When germanium carbide (#166) (under uniaxial strain of +1% in the [1-100] direction) is calculated with DFT-LDA, the calculated lowest direct bandgap is 1.642 eV.
We ran rSCAN on AlPb (#123) (remark: doubtful) and found that its electronic density of states near the Fermi level (within about 0.4 eV) is 0.520 states/eV per atom.
When LuCd (#221) (with the lattice vectors of LuZn) is calculated with LDA+SOC, the electronic density of states near the Fermi level (within about 0.2 eV) is 1.032 states/eV per atom and the average v_F is 3.166 10⁵ m/s.
We ran HSE06@PBE on GeSiC2 (#160) ((11-20)-plane biaxial strain: -3.6%) and found that its calculated lowest direct bandgap is 2.767 eV.
In experiments on Mg2Sn (Fm-3m), the volume is 25.80 Å³/atom (diffraction). When cubic magnesium stannide is calculated with GGA-PBE, the volume per atom is 26.2 A^3/atom.
Experimentally, AgInO2 (R-3m) has an optical gap of 1.9 eV (optical onset). When delafossite silver indium oxide (#166) is calculated with SCAN, the calculated VBM–CBM gap is 0.66 eV.
When B2PSb (#115) (P = 4 GPa) is calculated with PET-OMat-S (machine-learned potential), the volume per atom is 14.3 A^3/atom.
When AlBP2 (#156) ((11-20)-plane biaxial strain: -1%) is calculated with PET-OMat-S (machine-learned potential), the volume per atom is 15.9 A^3/atom.
When InGaN2 (#115) (uniaxial ε_[001] = +2.4%, ε_⊥ = 0) is calculated with PW91, the E_strained − E_unstrained is 4.759 meV atom⁻¹ and the uniaxial stress (+ tensile, − compressive) is 4.818 GPa.
When SrGa4 (#139) is calculated with r²SCAN, the ab-plane electron-phonon resistivity at room temperature is 14.77 μΩ cm, the ρ_ph(300 K) along c is 46.83 μΩ cm, the electron-phonon mass enhancement parameter λ is 0.347 and the electronic MFP λ_e (T = 300 K) is 12.36 nm.
When 2H-tin disulfide (#164) is calculated with r2SCAN+D3(BJ), the volume per atom is 22.9 A^3/atom.
We ran GGA-PBEsol on ScAlN2 (#115) and found that its bulk elastic modulus is 169 GPa.
When HfZrCO (#156) (with the lattice vectors of HfZrCN) is calculated with GGA-PBEsol, the mean distance to the closest neighbouring atom is 2.266 Å and the avg. NN distance at the O site (6 neighbors) is 2.348 Å.
We ran GGA-PBEsol on NbZn2 (Fd-3m) and found that its mass per unit volume is 8.571 g/cm^3, its mean distance to the closest neighbouring atom is 2.627 Å, its unit-cell parameter a is 7.025 Å and its avg. NN distance at the Nb site (16 neighbors) is 2.945 Å.
When HfNbC2 (#123) (superlattice period 1 + 1) is calculated with r²SCAN, the Debye characteristic temperature from elastic data is 649.7 K.
We ran DFT-LDA on YRu2Si2 (I4/mmm) (on the lattice of LaRu2Si2) and found that its electronic density of states near the Fermi level (within about 0.2 eV) is 0.514 states/eV per atom.
We ran PET-OMat-S (machine-learned potential) on Li2CuPb (#216) and found that its lowest optical phonon frequency at Γ (imaginary shown as negative) is 117.1 1/cm.
We ran WC on Si2GeSn (#115) ((001)-plane biaxial strain: +1%) and found that its E_strained − E_unstrained is 1.816 meV atom⁻¹ and its mean in-plane stress σ_∥ (positive = tensile) is 1.161 GPa.
We ran PET-MAD-S 1.6 (machine-learned potential) on Lu2InN3 (P-3m1) and found that its ΔH_f is -1.41 eV/atom.
We ran PET-OMAD-S (machine-learned potential) on beryllium (#194) (remark: without LO-TO splitting) and found that its highest optical phonon frequency at Γ is 701 1/cm.
When Nb2TiC3 (#164) is calculated with GGA-PBEsol (remark: without LO-TO splitting), the highest optical phonon frequency at Γ is 643 1/cm.
We ran mBJ on cubic perovskite potassium magnesium hydride (under uniaxial strain of -0.75% in the [111] direction) and found that its conduction-band effective mass is 0.45 m0.
We ran PBE+D3(BJ) on zinc silicon nitride (#156) ((0001)-plane biaxial strain: -1%) and found that its calculated VBM–CBM gap is 1.05 eV.
We ran r²SCAN on TiCuAl2 (#187) and found that its lowest optical phonon frequency at Γ (imaginary shown as negative) is 128.2 1/cm, its ρ_ph(300 K) along c is 88.79 μΩ cm and its electronic MFP λ_e (T = 300 K) is 9.793 nm.
We ran r²SCAN on palladium and found that its electronic density of states near the Fermi level (within about 0.4 eV) is 1.711 states/eV per atom.
When zinc oxide (under uniaxial strain of +2.25% in the [0001] direction) is calculated with vdW-DF-cx, the E_strained − E_unstrained is 2.558 meV atom⁻¹ and the uniaxial stress (+ tensile, − compressive) is 3.380 GPa.
When Li2O (Fm-3m) (+1.2% biaxial strain in the (111) plane) is calculated with PBE+D3, the E_strained − E_unstrained is 1.205 meV atom⁻¹ and the mean in-plane stress σ_∥ (positive = tensile) is 2.243 GPa.
When In2PAs (#115) (with the lattice vectors of In2PSb) is calculated with HSEsol, the calculated lowest direct bandgap is 0.186 eV.
We ran GGA-PBEsol on antifluorite rubidium selenide (P = 1 GPa) and found that its polycrystalline Poisson's ratio ν (Hill average) is 0.342, its aggregate compressional wave velocity V_P is 2.887 km s⁻¹, its v_t (polycrystal) is 1.416 km s⁻¹ and its Debye characteristic temperature from elastic data is 139.0 K.
We ran GGA-PBEsol on cristobalite-like boron phosphate and found that its ΔH_f is -2.42 eV/atom.
When K2AuP (#63) is calculated with PET-OMAD-S (machine-learned potential) (remark: without LO-TO splitting), the highest optical phonon frequency at Γ is 316 1/cm.
Experiment gives BaF2 (Fm-3m) a thermal conductivity of 0.109 W/(cm K) (single crystal, 305 K). When frankdicksonite (barium fluoride) is calculated with GGA-PBEsol, the lowest optical phonon frequency at Γ (imaginary shown as negative) is 183.7 1/cm, the orientation-averaged phonon thermal conductivity at room temperature is 6.702 W/mK and the average lattice thermal conductivity of the isotopically pure crystal at room temperature is 6.718 W/mK.